When hexagonal MnTe (biaxially strained by +0.8% in the (0001) plane) is calculated with GGA-PBE, the largest single-site spin moment (m_max) is 4.002 μ_B, the total energy per atom referenced to zero strain is 0.642 meV atom⁻¹ and the direction-averaged in-plane stress σip (positive for tension) is 0.602 GPa. Measurements on unstrained MnTe (NiAs type, P63/mmc) find an ordered moment of 5 μB (for Mn).
When ordered In0.5Al0.5VO4 (space group P-3m1) is calculated with PBE+U, the largest single-site spin moment (m_max) is 0.000 μ_B.
When Mg3NiRhO6 (space group R-3c) is calculated with r²SCAN, the largest single-site spin moment (m_max) is 1.620 μ_B.
When VO2 (space group Imma) (in the ferromagnetic phase) is calculated with DFT-LDA, the largest single-site spin moment (m_max) is 0.921 μ_B.
When V3CoP4O16 (space group Pm) is calculated with PBE+U, the largest single-site spin moment (m_max) is 2.760 μ_B.
We ran r²SCAN on Sr2MoVO6 (space group Fmm2) and found that its largest single-site spin moment (m_max) is 1.540 μ_B.
We ran PBE+U on CaV2O5 (space group Pmmn) and found that its largest single-site spin moment (m_max) is 1.040 μ_B.
We ran revPBE on CsVI3 (space group P63/mmc) (in the ferromagnetic phase) and found that its largest single-site spin moment (m_max) is 2.516 μ_B. Experimentally, CsVI3 (P63/mmc) has an ordered moment of 1.64 μB (for V, neutron diffraction).